| crystal | symmetry | case | measured | method | remark | result |
|---|---|---|---|---|---|---|
| Bi5SbTe2Se7 | - | freestanding sheet | - | HSE06 hybrid DFT | - | computed energy gap 1.23 eV |
| Mg2Zn5O7 | R3m | Mg-site Al (site 2 of 2), on 1 of 6 sublattice sites | - | r2SCAN+rVV10 | - | ΔE_sub -0.02 eV |
| Ge2N2O(0 1 0) surface | Cmc21 | 11.7 Å thick | - | PBE+D3(BJ) | - | E_vac − E_VBM 6.62 eV |
| SiGe5N8 | I-4 | neutral Ge-site vacancy (site 1 of 2), supercell size: 28 atoms | - | PBE+D3 | - | computed largest Eg near the Fermi energy 1.279 eV; computed HOMO-LUMO gap 0.000 eV |
| SnGe2O6 | C2/c | - | - | SevenNet-0 (machine-learned potential) | - | formation energy -1.64 eV/atom |
| PdPtHgTe3 | C2/m | - | - | PET-OMat-S (machine-learned potential) | - | polycrystalline shear wave velocity 1.386 km/s; Debye temperature from elastic constants 157.2 K |
| Sr2HfRuO6 | I4/m | - | - | DFT (PBEsol) | without LO-TO splitting | highest phonon wavenumber at q = 0 (without LO–TO splitting) 814 cm-1 |
| HfSnS4 | C2/m | freestanding sheet, number of layers: 3 | - | PW91 | - | E_vac − E_VBM 6.57 eV |
| Ni3In2Bi2 | C2/m | - | - | PET-OMat-S (machine-learned potential) | - | arithmetic mean of the Voigt and Reuss shear moduli 33.09 GPa; Hill-averaged Young's modulus 87.71 GPa; Poisson's ratio from the Hill-averaged bulk and shear moduli 0.325; polycrystalline longitudinal sound velocity 3.580 km/s; polycrystalline shear wave velocity 1.822 km/s; Debye temperature from elastic constants 225.4 K |
| face-centered cubic Ru(0 0 1) surface | - | 16.9 Å thick | Ru (P63/mmc): work function 5.52 eV ((001) face) | DFT (PBE) | - | electron work function 4.87 eV |
| hexagonal GaP(10-10) surface | - | 10.0 Å thick | GaP (P63mc): band gap 2.19 eV (nanostructure, film, 10 K, photoluminescence excitation) | HSE06@PBE | - | computed energy gap 2.13 eV |
| inverse perovskite Sr3PbO | - | - | - | DFT (PBEsol) | - | maximum phonon frequency at Γ (simulation cell) 242.6 cm-1 |